DFT results

Q: What does r2SCAN give for BiAc₂As (P4/mmm, No. 123)?
A: The net magnetization is 0.00 μ_B/atom.

Task: estimate the r²SCAN+rVV10 result for Al₄Ga₂AuCs (P4/mmm, No. 123).
Answer: average volume per atom 21.2 Å3/atom

Q: What does PBEsol ΔSCF estimate, scaled to measurement give for YOBr (P4/nmm, No. 129)?
A: The estimated E_abs (Ce³⁺, lowest 4f→5d) is 3.47 eV.

Q: What does r2SCAN give for Ga₄V₂Hf (I4/mmm, No. 139)?
A: The bulk elastic modulus is 149 GPa.

Q: What does HSE06 give for PbCuI3 (P3m1)?
A: The calculated E_g (direct) is 2.11 eV.

Task: estimate the VASP (PBEsol) result for CuGaSe2, doped with 10^19 cm⁻³ Mg and 10^18.8 cm⁻³ Cl, grown at 400 °C with anion share 0.4 and copper share 0.1 (remark: an upper limit).
Answer: log10 concentration at the solubility limit (at./cm³) 10.00

Task: estimate the PET-MAD corrected by r²SCAN+rVV10, by classical dynamics result for ScNa₃Br₆ (P3̄1c, No. 163) (remark: the mean slope of a curved Arrhenius plot).
Answer: Arrhenius activation energy of sodium diffusivity with 2% of sodium sites unoccupied from MD simulations using a DFT-corrected machine-learning potential 0.75 eV

Task: estimate the r2SCAN result for ScNaSe₂ (R3̄m, No. 166).
Answer: formation enthalpy -1.84 eV per atom

Task: estimate the PBEsol against the same mixture result for BaLiHTe (P3m1, No. 156) (compare: mixture).
Answer: E(compound) − E(competing-phase mixture) in PBEsol -6 meV/atom

Q: What does r2SCAN give for the Si(001) surface with 1 added B and 4 added Cl (configuration 346267)?
A: The energy difference ΔE with respect to the starting configuration is -0.35 eV.

Task: estimate the band alignment in G0W0 (on r²SCAN's bands) result for the ZnSbO₂Br (100) surface (P4mm, No. 99).
Answer: quasiparticle ionisation energy (IE) from G_0W_0 7.85 eV and one-shot GW electron affinity at the most stable facet 4.36 eV

Task: estimate the r²SCAN+rVV10 result for RhZrGe (Pnma, No. 62).
Answer: formation enthalpy -1.02 eV per atom

Q: What does VASP (PBEsol with hybrid band edges) give for Se-doped CuI (10^16.5 cm⁻³) grown at 200 °C with an anion share of 0.7?
A: The log10 hole carrier concentration (cm-3) is 18.55, the E_A − E_V is 0.375 eV, the log10 concentration at the solubility limit (at./cm³) is 15.09 and the supersaturation (μ − μ_sat) is 0.0661 eV.

Task: estimate the r²SCAN+rVV10 result for AcCsTe₂ (Fm3̄m, No. 225).
Answer: calculated electronic band gap 1.18 eV

Q: What does r²SCAN+rVV10 give for the WOSe₂ (110) surface (P4/mbm, No. 127) (another cut)?
A: The surface energy σ is 0.76 J m⁻².

Q: What does HSE06 give for CsCuAu2S2 (C2/m)?
A: The calculated electronic band gap is 2.07 eV.

Task: estimate the r²SCAN+rVV10 result for ZrGeSb (I4/mmm, No. 139).
Answer: formation enthalpy -0.65 eV per atom

Q: What does r2SCAN give for wolframite-type TaScO₄ (P2/c, No. 13)?
A: The calculated electronic band gap is 4.67 eV.

Q: What does r2SCAN give for ZnBaOSe (P6₃mc, No. 186)?
A: The net magnetization is 0.00 μ_B/atom.

Q: What does VASP (PBE) give for C in GaN?
A: The trap energy E_T − E_V is 0.4524 eV, the classical barrier for hole capture is 0.0951 eV and the temperature position of the DLTS peak is 198 K.

Task: estimate the r²SCAN+D4 result for the Mo₃S₆Br₂ (100) surface (Amm2, No. 38).
Answer: surface energy σ 0.09 J m⁻²

Task: estimate the r2SCAN result for Al₈Ni₄Zr (I4/mmm, No. 139).
Answer: net magnetization 0.00 μ_B/atom

Task: estimate the PBEsol result for Al₂MgS₄ (Fd3̄m, No. 227).
Answer: net magnetization 0.00 μ_B/atom

Q: What does r2SCAN give for the (0001) surface of Cs2Li7Pt14 (P-6)?
A: The surface energy σ is 0.25 J m⁻².

Q: What does r2SCAN give for the Sn₂Cu₄Rb (0001) surface (R3̄m, No. 166)?
A: The surface energy σ is 0.35 J m⁻².

Q: What does r2SCAN give for the Au₄Mg (231) surface (I4/m, No. 87)?
A: The surface energy σ is 1.01 J m⁻².

Task: estimate the r2SCAN result for PtLaGe (Pmmn, No. 59).
Answer: calculated electronic band gap 0.00 eV
Measurements on PtLaGe (tI12 (LaPtSi type), I41md) find a band gap of 0 eV (a metal, no gap).

Q: What does PBE give for L12 LaPd3 (Pm-3m)?
A: The average volume per atom is 18.9 Å3/atom.
Measurements on it find a volume of 18.85 Å³/atom (diffraction).

Task: estimate the r2SCAN result for Pd₈H (F4̄3m, No. 216).
Answer: average volume per atom 13.7 Å3/atom

Q: What does r2SCAN give for Sn₃CuOs₂Nb₃ (Imm2, No. 44)?
A: The bulk elastic modulus is 161 GPa.

Q: What does HSE06 give for SnTlF₃ (R3c, No. 161)?
A: The calculated electronic band gap is 3.89 eV.

Q: What does r2SCAN give for Co2Ni3Al4 (P-31m) (remark: the magnetic order is undecided)?
A: The net magnetization is 0.03 μ_B/atom.